Simulation summary

compound  symmetry  case  theory  volume per atom [Å³/atom]  experiment
Cs2NbBr6  C2/m  -  MACE-MPA-0 (machine-learned potential)  38.4  -
Co$_3$PdPt$_2$  Amm2, #38  -  r2SCAN  13.2  -
B20 PtAl  P2$_1$3, #198  -1.6% uniaxial deformation along [001]  r2SCAN  14.4  -
NaSn2As2  R-3m  -  PET-MAD-S 1.6 (machine-learned potential)  25.6  volume = 25.55 Å³/atom (diffraction)
PdAg$_2$Sn$_4$  C2/m, #12  -  optPBE-vdW  23.5  -
Cs2AuBi  Cmcm  -  PBEsol  42.4  -
AuS  Fm-3m, #225  -  vdW-DF3-opt2  17.9  -
Mg$_4$GeTeSe$_4$  I4/m, #87  -  PBEsol  21.6  -
Ruddlesden-Popper Sr2TiO4  I4/mmm  -  SevenNet-0 (machine-learned potential)  14.0  volume = 13.58 Å³/atom (diffraction)
CaPdO$_3$  P6$_3$/mmc, #194  -  PBEsol  12.6  -
GdCoGe$_3$  I4mm, #107  -  r2SCAN  17.6  -
In$_6$AlAs$_6$P  R3m, #160  under biaxial strain of -1% in the (0001) plane  r2SCAN  26.9  -
Ti$_3$SeTe$_5$  P3m1, #156  -  r2SCAN+D3(BJ)  26.2  -
ordered LiMg$_{0.5}$Cd$_{0.5}$F$_3$  P4/mmm, #123  -  PET-MAD-S 1.6+D3(BJ) (machine-learned potential)  14.1  -
SrReTeO$_6$  P312, #149  -  PBEsol  14.7  -
Li2CaPbCl6  R3  -3% uniaxial strain along [0001]  PBEsol  22.9  -
CsPbCO3F  P-6m2  -  SevenNet-0+D3(BJ) (machine-learned potential)  18.3  volume = 18.35 Å³/atom (293 K, diffraction)
V$_2$Ti$_3$Si$_4$  P2$_1$/c, #14  -  r2SCAN  14.4  -
MnAl$_5$  P-62m, #189  -  SevenNet-0 (machine-learned potential)  14.9  -
UNiGa  P-62m, #189  -  SevenNet-l3i5 (machine-learned potential)  17.0  volume = 17.32 Å³/atom (diffraction)
CdGaBiSe  R3m  -  r2SCAN  30.4  -
CrWB8  Pmn21  at 8 GPa  SevenNet-0 (machine-learned potential)  7.9  -
V2ZnO  Cmcm  -  PBEsol  10.9  -
Zr3AlC  Pm-3m  -  r2SCAN  18.5  -